K2NaInF6 (space group Fm-3m) by PBE => cell volume per atom 17 A^3/atom
Cs4Mn3V4O15 (space group C2/m, #12) by r²SCAN+U => cell volume per atom 19 A^3/atom
KBaVS4 (space group I-4, #82) by PBE => net spin moment 0.0 μB/atom
Cu2WO6 (space group P4_2/mnm, #136) by r2SCAN => cell volume per atom 10 A^3/atom
RbIO4 (space group I4_1/amd, #141) by r2SCAN => net spin moment 0.0 μB/atom
RbInSn2Se6 (space group P1) by r²SCAN+rVV10 => cell volume per atom 31 A^3/atom
La2Cu2O5 (space group P4_2/m, #84) by r2SCAN => site magnetic moment (max.) 0.56 μB, saturation magnetic polarisation J_s 0.00 T, min(E_non-FM) − E_FM -31 meV per magnetic atom
Ca3Fe3O8 (space group Cm), double counting: following, kelvin: 600 by PBEsol+DMFT at 600 K => relative spectral weight of the magnetic ions at the poorer edge of that gap 11 %
TaBO4 (space group I-4) by HSE06 => theoretical E_g (direct) 6.45 eV
YMo4C4 (space group I4/m), no spin by r2SCAN => mass density 7.60 g/cm³, cohesive energy 6.61 eV atom⁻¹, density of states at the Fermi energy 0.52 per eV per atom
MgGe(BO3)2 (space group R-3, #148) by r²SCAN, from the elastic constants => polycrystalline longitudinal sound velocity 8.71 km/s, polycrystalline transverse sound velocity 5.12 km/s, Debye temperature θ_D calculated from elastic constants 804 K
ThRuTe (space group F-43m, #216) by r2SCAN => ΔH_f -0.8 eV atom⁻¹
AgMg2InTe4 (space group P-42m, #111) by HSEsol => cell volume per atom 33 A^3/atom
Y2CoRuO6 (space group P2_1/c, #14) by r2SCAN => theoretical E_g (direct) 0.34 eV
CuAuF5 (space group P-1) by r2SCAN => site magnetic moment (max.) 0.75 μB, saturation magnetic polarisation J_s 0.00 T, min(E_non-FM) − E_FM -88 meV per magnetic atom
K2Li2TiS4 (space group Ibam, #72) by HSEsol => ΔH_f -1.5 eV atom⁻¹
α-quartz GeO2 by HSE06 => theoretical E_g (direct) 5.52 eV [experiment: band gap 6.6 eV (hexagonal, quartz type)]
antifluorite Mg2Ge (space group Fm-3m) by r2SCAN => elastic shear modulus 50 GPa, Young's modulus E 115 GPa [experiment: shear modulus 46.9 GPa (single crystal, isotropic average of measured single-crystal elastic constants)]
La2CeO5 (space group Pnma, #62) by HSE06 => theoretical E_g (direct) 3.63 eV
CuWCl6 (space group R3, #146) by r²SCAN+rVV10 => mass density 4.10 g/cm³, signed distance to the hull of all other phases (positive above) 19 meV per atom, cohesive energy 3.53 eV atom⁻¹
Sr2AsI2 (space group C2/m) by r²SCAN+rVV10 => cell volume per atom 37 A^3/atom
SrCaV2O6 (space group Fm-3m, #225) by r2SCAN => site magnetic moment (max.) 0.64 μB, saturation magnetic polarisation J_s 0.00 T, modulus of the electron spin polarization P(E_F) 0.0 %, min(E_non-FM) − E_FM -7 meV per magnetic atom
AgWF8 (space group P6_3mc, #186) by r²SCAN+U+rVV10 => ΔH_f -2.3 eV atom⁻¹
CsB3O5 (space group Cc) by r2SCAN => net spin moment 0.0 μB/atom